Simulation summary

Hf3Mo2WC3N3 (P31m, no. 157)
functional: r²SCAN
electronic density of states near the Fermi level (within about 0.4 eV): 0.357 states/eV per atom

AuCuSn2 (P3m1, no. 156)
functional: PBEsol
electronic density of states near the Fermi level (within about 0.4 eV): 0.329 states/eV per atom

Sn3Si7 (I-4m2, no. 119), substitutional Al on the Sn site (Al_Sn) (next to 4 Sn), doped with 6.67% aluminum
functional: r²SCAN
electronic density of states near the Fermi level (within about 0.4 eV): 0.125 states/eV per atom

wurtzite GaAs, (10-10) surface, 13.9-Å-thick slab
functional: Tersoff (force field)
surface energy σ: 0.80 J/m^2
measured: GaAs (F-43m): surface energy 0.76 J/m² ((110) face, fracture surface energy)

HfMoO5 (Pmc21, no. 26)
functional: PBEsol
Debye temperature ΘD from the average sound velocity: 209.2 K

AuCuO4F2 (C2, no. 5)
functional: r2SCAN+D3(BJ)
remark: doubtful: it includes the strain energy of another functional's geometry
E_f: -0.48 eV/atom

Al3GaN4 (P3m1)
functional: PET-OMat-S (machine-learned potential)
E_f: -1.22 eV/atom

ferroelectric LiNbO3 (R3c, no. 161), (11-20) surface, 7.8-Å-thick slab
functional: PBE
ionization potential (IP): 7.19 eV

SnGe2N4 (Imma, no. 74), neutral Sn-on-Ge antisite defect (Sn_Ge) (6-fold site), 28-atom cell, chemical potentials of the pure elements
functional: MACE-MPA-0 (machine-learned potential)
defect formation enthalpy ΔHf: 0.48 eV

1T-PtSe2, ε_biaxial = +1.5%, strain plane (0001)
functional: PBE+D3(BJ)
remark: doubtful: the average over energy may be far from the value at the Fermi level itself, and can even change the other way
electronic density of states near the Fermi level (within about 0.4 eV): 0.267 states/eV per atom

CaLaAlO4 (I4mm), Zn substituting for Al, 1 in 5
functional: r²SCAN
unit-cell parameter a: 3.710 Å
lattice parameter c: 12.47 Å
⟨d⟩ from the doped site to its 5 NNs: 1.952 Å
volumetric strain based on volume per atom: 1.569 %

Ce2NAs (R-3m, no. 166)
functional: PBEsol
lowest optical-branch frequency at the BZ center (negative for an imaginary mode): 106.1 cm-1

NaCl-type SrO
functional: PBE
unit-cell parameter a: 5.196 Å
ρ: 4.908 g cm⁻³
average nearest-neighbor distance: 2.598 Å
Sr–neighbour distance averaged over the 6 closest atoms: 2.598 Å
measured: a = 5.14 Å, density 4.99 g/cm³ (rock salt, 300 K, X-ray density)

In8P6AsSb (Cm, no. 8)
functional: MACE-MPA-0 (machine-learned potential)
E_f: -0.20 eV/atom

Mg7ZnO8 (Cmmm, no. 65), substitutional Au on the Mg site (Au_Mg) (site 3 of 3), doped with 7.14% gold
functional: PBE
total spin magnetic moment of the cell: 1 μ_B
largest local magnetic moment (spin contribution): 0.495 μ_B

NbCo3 (P63/mmc), (0001) surface, 8.3 Å film
functional: SevenNet-0 (machine-learned potential)
surface energy σ: 1.68 J/m^2

Ni3Al4 (C2/m), (001) surface, 13.6 Å film
functional: LDA
electronic density of states near the Fermi level (within about 0.2 eV): 0.526 states/eV per atom

FeCo8Se3S5 (I4mm)
functional: PBE
cell volume per atom: 14.7 Å³ per atom

GdYN2 (P4/mmm)
functional: SevenNet-0 (machine-learned potential)
E_f: -1.66 eV/atom

orthorhombic tridymite (SiO2) (C2221, no. 20)
functional: PET-OMAD-S (machine-learned potential)
cell volume per atom: 15.3 Å³ per atom
measured: volume 15.08 Å³/atom (diffraction)

Ta4NbWCN5 (Pm)
functional: PBE
cell volume per atom: 11.5 Å³ per atom

Si2GeO6 (C222, no. 21)
functional: r²SCAN
remark: doubtful: it includes the strain energy of another functional's geometry
formation energy referenced to the P6222 phases of SiO2 and GeO2: 3.619 meV per atom

NbW3Se8 (Pmm2, no. 25), neutral vacancy on the Se sublattice (V_Se) (site 1 of 4), 24-atom supercell
functional: GFN1-xTB (tight binding)
electronic density of states near the Fermi level (within about 0.4 eV): 0.457 states/eV per atom

GaAlP2 (R3m, no. 160), (11-20) surface, 7.8-Å-thick slab
functional: PBE
ionization potential (IP): 5.58 eV